* Cs3RbTe2 (P-4m2): PET-MAD-S 1.6 (machine-learned potential) cell volume per atom 57.5 Å³/atom
* CsNbO3 (R3m): r2SCAN cell volume per atom 15.4 Å³/atom; vs observed: CsNbO3 (P21/c): volume 18.67 Å³/atom (diffraction)
* CaRu2GeAs (I4mm): PBEsol cell volume per atom 17.6 Å³/atom
* BaSrAg2Sb2 (P-3m1): PBEsol (remark: doubtful: it relaxed to a cell whose proportions differ from the given one's by over 8%) cell volume per atom 28.8 Å³/atom
* Sr2Pt3Cu (R-3m): HSE06 cell volume per atom 19.6 Å³/atom
* ZnSnP2 (P-4m2), -1% isotropic strain within the (001) plane: MS2 cell volume per atom 22.2 Å³/atom
* SiGe (P-6m2): HSE06 cell volume per atom 21.3 Å³/atom
* ScYIr4 (F-43m): rVV10 cell volume per atom 18.1 Å³/atom
* Al3P2Sb (Imm2): PBEsol cell volume per atom 23.0 Å³/atom
* W3Ir (Pm-3n): PBEsol cell volume per atom 15.3 Å³/atom
* Ga3AlP2As2 (Pmm2): PET-OMAD-S (machine-learned potential) cell volume per atom 21.4 Å³/atom
* YHf2N3 (P-3m1): r²SCAN+D3(BJ)-ATM cell volume per atom 12.3 Å³/atom
* TiSn3C4 (R3m): PET-OMat-S (machine-learned potential) cell volume per atom 15.6 Å³/atom
* TaNi (P4/nmm), -0.75% isotropic strain within the (001) plane: LDA cell volume per atom 13.7 Å³/atom
* Ba3Lu4O9 (R3): PBEsol cell volume per atom 15.9 Å³/atom; vs observed: volume 16.24 Å³/atom (diffraction)
* SrFeRhP2 (I-4m2): r2SCAN cell volume per atom 17.6 Å³/atom